Simulation summary

LuCo$_2$P$_2$ (I4/mmm)
functional: PBE
volume: 14 Å³/atom

alpha-Si$_3$N$_4$
functional: GFN1-xTB (tight binding)
volume: 11 Å³/atom
observed: volume 10.49 Å³/atom (diffraction)

Ti$_2$GeSi$_3$ (Amm2)
functional: PBE
volume: 15 Å³/atom

MgAl$_3$B$_8$ (Pmmm), +1.2% biaxial strain in the (001) plane
functional: PET-MAD-S 1.6 (machine-learned potential)
volume: 9 Å³/atom